Calculated properties

Calculations on BaB2HfO6 (space group R-3, no. 148) with DFT-PBEsol yield a bulk modulus of 98 GPa.

With DFT-r2SCAN, we obtain for HfW2N2 (space group Immm) an electron-phonon coupling constant λ of 0.589 and an electrons' mean free path at 300 K of 4.899 nm.

Calculations on Li2AlBS4 (space group I-4, no. 82) with WC yield a lowest optical phonon at the zone centre (negative if imaginary) of 130.2 cm⁻¹.

Calculations on Au2AlBSe4 (space group I-4, no. 82) with PET-OMAD-S (machine-learned potential) yield an energy of formation of -0.18 eV/atom.

Calculations on La4Pd2Zn2BC (space group I4/mmm) with AM05 yield a density of states within about 0.2 eV of the Fermi level of 0.661 states/eV per atom.

Calculations on SrCaZnTe3 (space group Cmcm) with r2SCAN+D3(BJ) yield a mean electron mass of 0.36 m_e.

With DFT-HSE06, we obtain for Sr2IrSnN2 (space group Pmmm) (remark: doubtful: it includes the strain energy of another functional's geometry) an energy of formation of -0.40 eV/atom.

With PET-MAD-S 1.6 (machine-learned potential), we obtain for Al3Ni2 (space group Immm, no. 71) (-2% biaxial strain in the (100) plane) a lowest optical phonon at the zone centre (negative if imaginary) of 104.8 cm⁻¹.

Calculations on Ag3TeO4F (space group P-43m, no. 215) with rSCAN yield a density of states within about 0.2 eV of the Fermi level of 0.258 states/eV per atom.

With r2SCAN+rVV10, we obtain for Tl2MnSnS4 (space group I-42m, no. 121) a net moment of 0.00 μB/atom.

With AM05, we obtain for SrPdRuGe2 (space group I-4m2, no. 119) a density of states within about 0.2 eV of the Fermi level of 0.351 states/eV per atom.

Calculations on CaLaTeSe (space group R3m, no. 160) with rev-vdW-DF2 yield a volume of 30.0 Å³/atom.

Calculations on ZrGa2 (space group P6/mmm) (+1.5% shear strain between [0001] and [11-20]) with SOGGA yield a density of states within about 0.2 eV of the Fermi level of 0.187 states/eV per atom, an energy relative to the unstrained cell of 1.130 meV/atom and a shear stress of 1.411 GPa.

With DFT-PBEsol, we obtain for ScIrGa2 (space group Cmcm, no. 63) a bulk modulus of 132 GPa.

With HSE12s, we obtain for Ag2HgSiS2Se2 (space group Fmm2) a volume of 24.3 Å³/atom.

With rev-vdW-DF2, we obtain for PtSi (space group Pm-3m) (on the lattice of RuSi) (remark: without LO-TO splitting) a top optical phonon of 226 cm-1.

Calculations on Al6PAs2Sb3 (space group P3m1, no. 156) (-0.75% biaxial strain in the (0001) plane) with DFT-r2SCAN (remark: without LO-TO splitting) yield a top optical phonon of 428 cm-1.

Calculations on LaTaPO (space group P4/nmm) with MACE-MPA-0 (machine-learned potential) yield a volume of 18.6 Å³/atom.

Calculations on MgPtPd2 (space group P4/mmm, no. 123) with PET-OMat-S (machine-learned potential) yield an energy of formation of -0.52 eV/atom.

In experiments on unstrained Ba5Ta4O15 (P-3m1), the band gap is 3.98 eV (powder, UV-vis diffuse reflectance). With DFT-HSE06, we obtain for Ba5Ta4O15 (space group P-3m1) (+3% biaxial strain in the (0001) plane, other dimensions held) a calculated band gap of 4.43 eV.

Calculations on Ge3SSeTe4 (space group P3m1, no. 156) with SevenNet-0 (machine-learned potential) (remark: doubtful: it includes the strain energy of another functional's geometry) yield an energy of formation of -0.05 eV/atom.

Calculations on LaPtAs (space group I41md, no. 109) (-1.5% biaxial strain in the (110) plane) with HSE03 yield a calculated band gap of 0.00 eV.

With DFT-PBEsol, we obtain for NbWGe2Si2 (space group C2/m, no. 12) a volume of 14.6 Å³/atom.

With DFT-HSE06, we obtain for PdGa2S4 (space group C2/m, no. 12) a calculated band gap of 0.00 eV.

With DFT (LDA), we obtain for NbRh (space group P4/mmm, no. 123) (+0.8% biaxial strain in the (100) plane) a density of states within about 0.2 eV of the Fermi level of 0.811 states/eV per atom, a mean Fermi velocity of 6.202 10⁵ m/s, an energy relative to the unstrained cell of 2.817 meV/atom and a mean in-plane stress, positive in tension of 3.749 GPa.

With DFT-HSE06, we obtain for W4Pd (space group Fmmm, no. 69) a density of states within about 0.2 eV of the Fermi level of 0.469 states/eV per atom.

Calculations on YCuIn (space group P63/mmc, no. 194) with MACE-MPA-0 (machine-learned potential) yield an elastic constant C44 of 33.68 GPa, a Poisson's ratio (Hill average) of 0.266, a longitudinal speed of sound in a polycrystal of 3.884 km/s, a transverse speed of sound in a polycrystal of 2.192 km/s and an elastic Debye temperature of 259.3 K.

With PET-OMat-S (machine-learned potential), we obtain for InAl3P2As2 (space group Amm2) (+2.4% uniaxial strain along [100]) a volume of 23.7 Å³/atom.

With MACE-MPA-0 (machine-learned potential), we obtain for NiZrO3 (space group R-3, no. 148) (+1.5% biaxial strain in the (10-10) plane, other dimensions held) a lowest optical phonon at the zone centre (negative if imaginary) of 143.1 cm⁻¹.

Calculations on Sn2TeSe6 (space group P-31m) with PET-OMat-S+D3(BJ) (machine-learned potential) yield a volume of 26.1 Å³/atom.

With DFT-r2SCAN, we obtain for MgZrRuCu (space group P4mm, no. 99) an energy of formation of -0.24 eV/atom.

Experimentally, Cu2GeS3 (Cc) has a Debye temperature of 254 K (300 K). With PET-MAD-S 1.6 (machine-learned potential), we obtain for Cu2GeS3 (space group P31m, no. 157) an elastic Debye temperature of 308.9 K.